First-principles data

## NbNi3 [I4/mmm], at 6 GPa
DFT-PBEsol results
cell volume per atom: 12 Å3/atom
experiment: NbNi3 (I4/mmm) at ambient pressure: volume = 12.14 Å³/atom (diffraction)

## B5P3As2 [R3m]
DFT-r2SCAN results
cell volume per atom: 12 Å3/atom